DFT results

We ran r2SCAN+SOC on trigonal ordered Sr0.5Ca0.5CuGa in P-3m1, No. 164 and found that its density of states within about 0.2 eV of the Fermi level is 0.639 states/eV per atom. We ran r2SCAN+rVV10 on rhombohedral LiNaRbAs in R3m, No. 160 and found that its computed band gap is 0.19 eV. When monoclinic TiSe2 in P2_1/m, No. 11 is calculated with PBEsol, the density of states within about 0.4 eV of the Fermi level is 0.337 states/eV per atom and the highest zone-centre vibration of the computed cell is 309.2 cm⁻¹. We ran GW (G₀W₀@HSE06) on trigonal Mg7CaO8 in P3m1, No. 156 and found that its computed smallest direct gap is 6.157 eV. When orthorhombic SnPb4Te5 in Immm, No. 71 is calculated with PBEsol, the volume is 33.0 Å³/atom. We ran PET-OMat-S (machine-learned potential) on SrO2 in Pa-3 and found that its volume is 16.4 Å³/atom. As measured, SrO2 (I4/mmm) has a volume of 13.76 Å³/atom (diffraction). When tetragonal ordered K0.5Rb0.5HF2 in I422, No. 97 is calculated with r2SCAN, the lowest optical phonon at the zone centre (negative if imaginary) is 78.87 cm⁻¹, the mean electronic relative permittivity is 1.899, the long-wavelength refractive index (mean over directions) is 1.378 and the birefringence (extraordinary less ordinary index) is -0.018. We ran PBEsol on hexagonal AlGaScN3 in P6_3mc, No. 186 and found that its formation energy is -1.19 eV/atom. When tetragonal Ru2GeAl in P4/mmm, No. 123 is calculated with r2SCAN, the volume is 13.3 Å³/atom. We ran LDA on L12 GaFe3 in Pm-3m, No. 221 (+2% biaxial strain in the (001) plane) (remark: without LO-TO splitting) and found that its highest zone-center phonon frequency is 314 cm-1. When tetragonal HgBa3N2O in P4/mmm, No. 123 is calculated with r2SCAN, the density is 6.737 g/cm³, the mean distance to the nearest neighbour is 2.372 Å, the lattice constant a is 4.122 Å and the lattice constant c is 9.522 Å. We ran r2SCAN+D4 on rhombohedral AlBi3S6 in R3m, No. 160 and found that its computed smallest direct gap is 1.344 eV. We ran PET-OMAD-S (machine-learned potential) on rhombohedral ordered In0.6Ga0.4P0.8Sb0.2 in R3m, No. 160 and found that its formation energy is -0.18 eV/atom. When tetragonal AlB4N5 in I-4m2, No. 119 (-0.75% biaxial strain in the (001) plane) is calculated with PBEsol, the volume is 6.6 Å³/atom. When TiCu3 in P4/mmm is calculated with LDA, the volume is 11.9 Å³/atom. When trigonal ScLi2RbAs2 in P-3m1, No. 164 is calculated with LDA, the formation energy is -0.91 eV/atom. When rhombohedral IrNaS2 in R-3m, No. 166 is calculated with HSE06, the computed smallest direct gap is 2.279 eV. When orthorhombic Mg2GeO4 in Fddd, No. 70 is calculated with PET-OMat-S (machine-learned potential), the volume is 11.5 Å³/atom. Experiment gives Mg2GeO4 (Fd-3m) a volume of 10.01 Å³/atom (diffraction). When Na2SnTeO6 in R3 (-1% uniaxial strain along [0001]) is calculated with HSE06, the computed band gap is 4.44 eV. When tetragonal GaMoO4 in I4_1md, No. 109 is calculated with HSE12, the volume is 10.5 Å³/atom. When tetragonal VGeAs in I4mm, No. 107 is calculated with GW (G₀W₀@PBEsol), the computed band gap is 0.00 eV. When ZrPtGa in P63/mmc is calculated with HISS+SOC, the volume is 17.0 Å³/atom. We ran MACE-MPA-0 (machine-learned potential) on orthorhombic AgCu2 in Cmcm, No. 63 and found that its bulk modulus is 106 GPa. We ran PET-OMat-S (machine-learned potential) on orthorhombic Pd4ScHfMg2Sr2 in C222, No. 21 (remark: without LO-TO splitting) and found that its highest zone-center phonon frequency is 278 cm-1.